1. monoclinic Ag$_2$TaNbO$_6$ (C2): SevenNet-0 (machine-learned potential) Debye temperature from elastic constants 215.9 K
2. 4H-stannic sulfide: PBE+D3(BJ) computed energy band gap 1.08 eV; vs experiment: band gap = 2.22 eV (4-layer polytype, optical absorption)
3. AgO4I (I-42m), (100) surface, 5.2 Å film: RPBE E$_{vac}$ − E$_{VBM}$ 6.73 eV
4. omega-zirconium(0001) slab (P6/mmm), 5.2 Å thick film: SevenNet-0 (machine-learned potential) surface energy 1.49 J/m²; vs experiment: Zr (α (hcp), P63/mmc): mean surface energy = 1.9 J/m²
5. monoclinic CdHgCl$_4$ (C2/m), two-dimensional structure, thickness of 2 layers: PBE+D3 E$_{vac}$ − E$_{VBM}$ 7.64 eV
6. trigonal InGaSe$_2$ (P-3m1): r²SCAN+rVV10 average electron effective mass 0.13 m_e
7. rhombohedral Mg$_3$ZnO$_4$(11-20) slab (R-3m), 7.5 Å thick film: GGA-PBEsol ⟨d$_{NN}$⟩ 2.033 Å, slab thickness d between the centres of the outermost atoms 5.916 Å, separation of the closest pair of atoms 1.982 Å
8. cubic CuIr$_3$ (Pm-3m): PET-OMat-S (machine-learned potential) V/N 14.1 Å³ per atom
9. cubic lutetium dihydride(110) slab, 3.5 Å thick film: GGA-PBEsol workfunction 2.61 eV
10. monoclinic HfTiO$_4$ (hafnium titanate) (C2/m), (100) facet, 5.1 Å thick film: WC electron affinity χ 3.06 eV
11. rhombohedral TiNbRu$_4$Al$_2$ (R-3m): GGA-PBE elastic modulus C$_{33}$ 357.3 GPa, elastic modulus C$_{44}$ 102.7 GPa
12. monoclinic Ge$_2$Sb$_2$Te$_5$ (GST225) (Cm), Bi substituting for Ge (Bi$_\text{Ge}$) (site 2 of 2), on 1 of 8 sublattice sites: GGA-PBEsol substitutional energy -0.21 eV